Calculated properties

formula & symmetry & system & functional & remark & result & measured \\
\hline
Ga3AlN4 & R3m & -1.6% uniaxial strain along [11-20] & HSE06 hybrid DFT & - & calculated smallest direct gap 3.419 eV; energy relative to the unstrained cell 2.827 meV/atom; uniaxial stress, positive in tension -5.127 GPa & Ga3AlN4 (alloy, P63mc): band gap = 3.95 eV (film, 106 nm, 300 K, spectroscopic ellipsometry) \\
Al4NSb3 & I-42m & - & MACE-MPA-0 (machine-learned potential) & - & lowest optical phonon at the zone centre (negative if imaginary) 64.08 cm⁻¹ & - \\
BaCu2AsP & I4mm & same cell size and shape as BaRh2AsP & rSCAN & - & density of states within about 0.2 eV of the Fermi level 0.511 states/eV per atom & - \\
Sc4HfTiIn6 & I4/mmm & (001)-plane biaxial strain: +0.75% & DFT (PBEsol) & - & volume 21.0 Å³ per atom & - \\
Cr2Sn & I4/mmm & - & DFT-LDA & - & volume 13.5 Å³ per atom & - \\
Ba2Au2In & Immm & - & HSEsol & - & volume 29.7 Å³ per atom & - \\
AlInGa4P4Sb2 & P1 & - & r2SCAN+SOC & - & energy of formation -0.39 eV per atom & - \\
GaBNAs & P-6m2 & -3% biaxial strain in the (0001) plane & rev-vdW-DF2 & doubtful: the gap is so narrow that the bands may be crossed or inverted & calculated band gap 0.10 eV & - \\
K2ThCu2S4 & C2/m & +1.5% biaxial strain in the (100) plane & r2SCAN+D3(BJ) & - & mean electronic relative permittivity 5.256; long-wavelength refractive index (mean over directions) 2.293 & - \\
CGe4Si & P3m1 & - & DFT (PBEsol) & - & density of states within about 0.2 eV of the Fermi level 0.098 states/eV per atom & - \\
BaEu4Sc & P4/mmm & - & DFT (PBEsol) & - & energy of formation 0.06 eV per atom & - \\
Cs3SO4F & P-43m & - & HLE16 & doubtful & hole mass (harmonic mean over directions) 5.559 m_e & - \\
ZnSnAs2 & P-4m2 & - & PET-OMat-S (machine-learned potential) & - & energy relative to the I-42d structure -2.05 meV/atom & - \\
ScBiSe3 & P2_1/m & - & DFT-LDA & - & hole mass (harmonic mean over directions) 0.456 m_e & - \\
Nb6Al2InC3 & Cm & - & DFT-LDA & - & density of states within about 0.4 eV of the Fermi level 0.373 states/eV per atom & - \\
GaBr2I & P6_3/mmc & - & HISS & - & calculated smallest direct gap 2.748 eV; hole mass (harmonic mean over directions) 1.103 m_e & - \\